DFT results

Compound  Symmetry  Case  lab value  Theory  Remark  Result
PdPtSe2S2  -  isolated sheet  -  GLLB-SC  -  calculated smallest direct gap 2.223 eV
WTi4CN4  P3m1  -  -  PBE  -  magnetic moment 0.10 μB/atom
hexagonal close-packed La  -  biaxially strained by +1.6% in the (0001) plane  unstrained La (Fm-3m): volume 37.13 Å³/atom (diffraction)  PBEsol  -  volume 35.3 Å³/atom
thortveitite-type Mg2As2O7  -  +0.8% [100] uniaxial strain  Mg2As2O7 (C2/m): a = 6.567, b = 8.524, c = 4.739 Å (X-ray diffraction, on the paper's own axes); unstrained Mg2As2O7 (thortveitite type, C2/m): density 3.982 g/cm³ (directly measured density)  PBEsol  -  lattice constant a 6.526 Å; lattice constant b 8.591 Å; lattice constant c 4.794 Å; density 3.932 g/cm³; mean distance to the nearest neighbour 1.766 Å; shortest distance from Mg to its first shell of neighbours 2.050 Å
ordered Zn0.5Hg0.5Te  R3m  biaxially strained by +1% in the (0001) plane  -  LDA  -  lowest optical phonon at the zone centre (negative if imaginary) 28.43 cm⁻¹
VGaRb4F12  P-3m1  -1.5% [0001] uniaxial strain  -  PBEsol  doubtful  mean electronic relative permittivity 2.303
GeSi2O6  C222  -  -  PBE  -  electron effective mass 0.54 m_e
NiCo2Si6  P-3m1  ε_biax = +2.4% in the (11-20) plane, all other strains zero  -  PBE  doubtful  energy relative to the unstrained cell 17.13 meV/atom
C  Fd-3m  -  bulk modulus 450 GPa (diamond)  PET-OMat-S (machine-learned potential)  -  bulk modulus 424 GPa
Ti2ZrBa3O9  P4/mmm  biaxially strained by -3.6% in the (001) plane  -  PBEsol  -  volume 12.6 Å³/atom
MoRuN2  Cmc21  -1% biaxial strain in the (001) plane  -  PBEsol  -  density of states within about 0.4 eV of the Fermi level 0.560 states/eV per atom
AlB3N3As  P3m1  4 GPa  -  r2SCAN+D3(BJ)  -  change in volume -6.351 %